Calculated properties

PtCa2H4 (#139) by BEEF-vdW -> bulk modulus 47 GPa
Al4InP4Sb (#160) by DFT-LDA -> elastic constant C33 152.2 GPa, elastic constant C44 34.61 GPa, Poisson's ratio (Hill average) 0.273, Vickers hardness (empirical estimate) 6.158 GPa, longitudinal speed of sound in a polycrystal 6.143 km/s, transverse speed of sound in a polycrystal 3.432 km/s
ordered Ge0.75Sn0.25 (#12) by GGA-PBEsol -> formation energy 0.03 eV/atom
NbAg3S4 (#215) by GGA-PBEsol -> lowest optical phonon at the zone centre (negative if imaginary) 50.68 cm⁻¹, mean electronic relative permittivity 5.346, long-wavelength refractive index (mean over directions) 2.312, birefringence (extraordinary less ordinary index) 0.000
PtNb2Hf (#131) by GGA-PBEsol -> volume 17.6 Å³/atom
rubidium cadmium chloride (#194) by GGA-PBEsol -> volume 28.3 Å³/atom; vs experiment: RbCdCl3 (Pnma): volume 26.90 Å³/atom (diffraction)
CaNi3 (R-3m) by OFR2 -> volume 16.3 Å³/atom
Ti4Al3 (P6/mmm), +1.5% shear strain between [1-100] and [0001] by MACE-MPA-0 (machine-learned potential) -> lowest optical phonon at the zone centre (negative if imaginary) 105.4 cm⁻¹
NaRhSe2 (R3m) by PET-OMat-S (machine-learned potential) -> elastic constant C44 12.81 GPa, Poisson's ratio (Hill average) 0.335, longitudinal speed of sound in a polycrystal 3.950 km/s, transverse speed of sound in a polycrystal 1.970 km/s, elastic Debye temperature 238.1 K
Zr3Se4TeS (#8) by optB88-vdW -> calculated smallest direct gap 0.904 eV
SnGeSi (#156), +2% biaxial strain parallel to (0001) by SevenNet-l3i5 (machine-learned potential) (remark: without LO-TO splitting) -> highest zone-center phonon frequency 394 cm-1
PtLaP (#109) by r²SCAN -> phonon-limited resistivity at 300 K 89.6 μΩ cm
ZrNbS3Te (#156) by rVV10 -> formation energy -1.21 eV/atom
InNaLi2Cl6 (#146) by r²SCAN -> static dielectric constant 8.7
nickel dioxide (#186), +1.5% biaxial strain parallel to (0001) by r²SCAN+D3(BJ) -> volume 9.9 Å³/atom
GaZnTiCa (#216) by GGA-PBEsol -> density of states within about 0.2 eV of the Fermi level 0.866 states/eV per atom, mean Fermi velocity 2.343 10⁵ m/s, spin polarisation near the Fermi level 25.92 %, shear modulus (Hill average) 29.53 GPa, Young's modulus (Hill average) 77.52 GPa, elastic constant C11 86.82 GPa
ordered Ba0.5Ca0.5S (#166) by PET-OMat-S (machine-learned potential) -> mean lattice thermal conductivity at 300 K 3.594 W/(m K), lattice thermal conductivity across the c axis at 300 K 3.686 W/(m K), lattice thermal conductivity along the c axis at 300 K 3.409 W/(m K), mean lattice thermal conductivity at 300 K with a single isotope of each element 3.628 W/(m K)
HgCd2ZnS4 (#111) by GGA-PBEsol (remark: doubtful) -> static dielectric constant 12.2
FeCu4In (F-43m) by GGA-PBEsol (remark: not the ground state) -> density 8.944 g/cm³, mean distance to the nearest neighbour 2.538 Å, lattice constant a 6.808 Å, mean distance from the Fe site to its 16 nearest neighbours 2.853 Å
c-Zr3N4 (I-43d) by GAM -> volume 11.6 Å³/atom; vs experiment: volume 10.94 Å³/atom (diffraction)
TaSi (#62), +1% uniaxial strain parallel to [001] by vdW-DF2 -> density of states within about 0.2 eV of the Fermi level 0.597 states/eV per atom, energy relative to the unstrained cell 1.165 meV/atom, uniaxial stress, positive in tension 2.567 GPa
MoTi3 (#65) by EAM (force field) -> bulk modulus 135 GPa
ReW2 (#65) by GGA-PBEsol -> lowest optical phonon at the zone centre (negative if imaginary) 92.14 cm⁻¹
Ca4H6BrCl (C2/m) by SevenNet-0 (machine-learned potential) -> volume 14.7 Å³/atom